First-principles data

HSE06@PBE run on BaSnS2 [P21/c] finished: calculated direct band gap = 2.407 eV [observed: band gap = 2.4 eV (monoclinic)]
r²SCAN run on CaSO4 (calcium sulphate) [F-43m, #216], (110)-oriented surface, d_slab = 9.0 Å finished: calculated direct band gap = 4.865 eV
optB88-vdW run on WMoSe3Te [Pmn21], sheet, 1 layer finished: calculated direct band gap = 1.373 eV
GGA-PBEsol run on ScInGa2O6 [P-3m1, #164], (10-10)-oriented surface, d_slab = 8.6 Å finished: calculated direct band gap = 1.939 eV
r²SCAN run on GaAlS3 [C2/m, #12] finished: calculated direct band gap = 2.155 eV
HSE run on TlGaPAs [R3m, #160], (11-20)-oriented surface, d_slab = 8.3 Å finished: calculated direct band gap = 1.465 eV
HSE06@PBE run on Ruddlesden-Popper barium orthostannate, (001)-oriented surface, d_slab = 13.3 Å finished: calculated direct band gap = 4.023 eV
HSE06@PBE run on ordered AlSe0.5S0.5 [P63mc, #186], two-dimensional (2D) nanosheet, 2 monolayers finished: calculated direct band gap = 3.284 eV
PBEsol+D3(BJ) run on MgZn2S2Se [P3m1, #156], (11-20)-oriented surface, d_slab = 5.9 Å finished: calculated direct band gap = 2.530 eV
GGA-PBE run on Li4GeSiS6 [Cm, #8], (010)-oriented surface, d_slab = 5.9 Å finished: calculated direct band gap = 2.492 eV
r2SCAN+D3(BJ) run on CdCl2 [R-3m], sheet, 1 layer finished: calculated direct band gap = 4.676 eV [observed: bulk CdCl2 (R-3m): band gap = 6.4 eV (single crystal, near-normal-incidence reflectance)]
HSE06@PBE run on orthorhombic antimony triselenide [Pnma, #62], two-dimensional (2D) nanosheet, 2 monolayers finished: calculated direct band gap = 1.378 eV [observed: bulk Sb2Se3 (orthorhombic, Pnma): smallest direct gap = 1.17 eV (298 K)]
GGA-PBEsol run on HfSnO4 [P21/c] finished: calculated direct band gap = 2.593 eV
HSE run on Au2S3 (auric sulfide) [Fdd2, #43] (remark: doubtful: the step to a band edge, which was taken from another method's bands, may not hold here) finished: calculated direct band gap = 0.813 eV
HSE06@PBE run on wurtzite aluminum arsenide, (11-20)-oriented surface, d_slab = 4.0 Å finished: calculated direct band gap = 2.839 eV [observed: bulk AlAs (zincblende, F-43m): smallest direct gap = 2.95 eV (300 K)]
GGA-PBE run on AlBN2 [P3m1, #156], (11-20)-oriented surface, d_slab = 7.1 Å finished: calculated direct band gap = 2.119 eV
HSE06@PBE run on Cs2RbI3 [I4/mmm, #139], (110)-oriented surface, d_slab = 15.1 Å finished: calculated direct band gap = 4.839 eV
LDA (VWN) run on ordered MoSe0.5S1.5 [Cm, #8], two-dimensional (2D) nanosheet, 2 monolayers finished: calculated direct band gap = 1.304 eV
GGA-PBE run on alpha-cristobalite-like carbon dioxide, (100)-oriented surface, d_slab = 6.1 Å finished: calculated direct band gap = 4.981 eV
HSE run on CdHgTe2 [Pmc21], (110) surface, 4.0 Å film finished: calculated direct band gap = 1.978 eV
rSCAN run on Pb3HgSeTe3 [Amm2, #38], (010)-oriented surface, d_slab = 12.1 Å finished: calculated direct band gap = 1.224 eV
HSE06@PBE run on CaMg2Sb2 [P-3m1, #164], (0001)-oriented surface, d_slab = 14.9 Å finished: calculated direct band gap = 2.348 eV
GGA-PBEsol run on rock-salt cesium chloride, (001)-oriented surface, d_slab = 10.4 Å finished: calculated direct band gap = 4.735 eV [observed: bulk CsCl (CsCl type, Pm-3m): band gap = 8.3 eV (mostly low-temperature values)]
HSE03 run on LiAlS2 (lithium aluminum disulfide) [P3m1, #156] finished: calculated direct band gap = 2.363 eV
HSE run on θ-Al2O3 [C2/m], (100) surface, 11.5 Å film finished: calculated direct band gap = 6.317 eV [observed: bulk Al2O3 (hR10, R-3c): band gap = 8.7 eV (ceramic, >99% purity)]
PBE0@PBE run on GaS (gallium(II) sulfide) [R-3m, #166], two-dimensional (2D) nanosheet, 2 monolayers finished: calculated direct band gap = 3.569 eV [observed: GaS (3-layer polytype, R-3m): band gap = 2.55 eV (film, room-temperature photoluminescence)]
HSE03 run on VCoSi [F-43m, #216] finished: calculated direct band gap = 1.817 eV
HSE run on ordered Sc0.5Al0.5N [Pna21, #33], (010)-oriented surface, d_slab = 6.8 Å finished: calculated direct band gap = 3.541 eV
GGA-PBE run on SnGeO4 [P21/c], (001) surface, 7.5 Å film finished: calculated direct band gap = 0.860 eV
PBE+D4 run on InGaS3 [R32, #155], (10-10)-oriented surface, d_slab = 7.4 Å finished: calculated direct band gap = 1.307 eV [observed: bulk InGaS3 (P61): band gap = 2.73 eV (imaging spectroscopic ellipsometry)]
HSE06@PBE run on monoclinic sodium hydroxide, (010)-oriented surface, d_slab = 5.1 Å finished: calculated direct band gap = 4.088 eV
r²SCAN run on BiCuSeO [P4/nmm, #129], (100)-oriented surface, d_slab = 9.7 Å finished: calculated direct band gap = 0.181 eV